Task: estimate the hybrid DFT (HSE06) result for tetragonal GaZnCd4 (space group No. 123).
Answer: theoretical energy band gap 0.0 eV

Task: estimate the rSCAN result for Mg2Si (space group Fm-3m) (+1.5% biaxial strain in the (110) plane).
Answer: atomic volume 22 A^3/atom
Measurements on unstrained Mg2Si (Fm-3m) find a volume of 21.34 Å³/atom (diffraction).

Q: What does LAK give for trigonal RhKTe2 (space group No. 164)?
A: The electron band mass is 0.29 m_0.

Task: estimate the PET-OMAD-S (machine-learned potential) result for tetragonal Si7Sn (space group No. 121).
Answer: atomic volume 22 A^3/atom

Task: estimate the DFT (r2SCAN) result for monoclinic Pt2Hf2S2Te5Se (space group No. 8).
Answer: near-Fermi-level density of states (DOS, window half-width ≈ 0.4 eV) 0.213 states/eV per atom, Hill shear modulus 16.59 GPa, Young's modulus (Voigt–Reuss–Hill average) 40.41 GPa, Poisson's ratio from the Hill-averaged bulk and shear moduli 0.218, longitudinal sound velocity vl (polycrystalline) 2.406 km s⁻¹ and polycrystalline transverse sound velocity 1.445 km s⁻¹

Q: What does DFT (PBEsol) give for trigonal SnGaIO6 (space group No. 149)?
A: The min. optical phonon freq. at Γ (imag. as negative) is 78.73 cm-1.

Task: estimate the DFT (PBEsol) result for Pt3Au (space group P-6m2).
Answer: phonon contribution to the basal-plane electrical resistivity at 300 K 12.41 μΩ-cm, phonon-limited resistivity along the c axis at 300 K 27.89 μΩ-cm, λe-ph 0.491 and mean free path of electrons at 300 K 4.972 nm

Q: What does DFT (PBEsol) give for Ga2AlIn4P7 (space group Imm2)?
A: The B0 is 74 GPa.